DFT results

monoclinic Li2O4S, -0.75% uniaxial strain along [010]; r²SCAN; effective mass of electrons: 0.63 mₑ
Ag2PbGeO4 [P-3m1], at 4 GPa; PET-OMAD-S (machine-learned potential); atomic volume: 14.4 A^3/atom
HfPdSi2 [Pmc21]; GGA-PBE (remark: doubtful: it includes the strain energy of another functional's geometry); enthalpy of formation: -0.46 eV/atom
MgO2Zn [#26]; AM05; theoretical smallest valence-to-conduction band gap at the same k-point: 2.091 eV; vs measured: MgO2Zn (alloy, P63mc): band gap 4.5 eV (film)
AlCo2Nb [#123]; GGA-PBE; atomic volume: 12.9 A^3/atom
C2K2Pd [#164]; GGA-PBEsol; atomic volume: 23.2 A^3/atom
AsGaMg3 [#221]; r²SCAN; density of states within about 0.2 eV of the Fermi energy: 0.483 states/eV per atom; G_Hill: 19.86 GPa; E_VRH: 51.66 GPa; elastic stiffness constant C11: 94.23 GPa; elastic stiffness constant C12: 17.67 GPa; elastic stiffness constant C44: 12.38 GPa
Ge2Ni3PtSi2 [#6], +1.2% biaxial strain in the (100) plane; GGA-PBEsol; atomic volume: 13.4 A^3/atom
Mo2ReS8V [#25], +3% biaxial strain in the (010) plane; PBE+D3(BJ); density of states within about 0.4 eV of the Fermi energy: 0.393 states/eV per atom; ΔE vs. the undeformed cell: 20.18 meV/atom; average of the two in-plane principal stresses (tension taken as positive): 6.461 GPa
fluorite-type AuIn2; PET-OMat-S (machine-learned potential); atomic volume: 24.5 A^3/atom; vs measured: volume 22.91 Å³/atom (diffraction)
SeZn [#129]; r²SCAN+D3(BJ); relative energy vs. the sphalerite-type polymorph: 194.5 meV/atom
Na2S [#194]; PET-OMat-S (machine-learned potential); atomic volume: 20.8 A^3/atom; vs measured: Na2S (Fm-3m): volume 23.39 Å³/atom (diffraction)
S [P3121]; GGA-PBE; harmonic mean of the directional hole effective masses: 0.879 mₑ
AsIn2P [#156], +3% biaxial strain in the (0001) plane; r²SCAN; ΔE vs. the undeformed cell: 19.00 meV/atom; average of the two in-plane principal stresses (tension taken as positive): 3.550 GPa
Ge2O8SiSn [#2], -0.5% biaxial strain in the (001) plane; GGA-PBEsol; effective mass of electrons: 0.22 mₑ
AgInLi4Sn2 [#166]; PET-OMat-S (machine-learned potential); enthalpy of formation: -0.32 eV/atom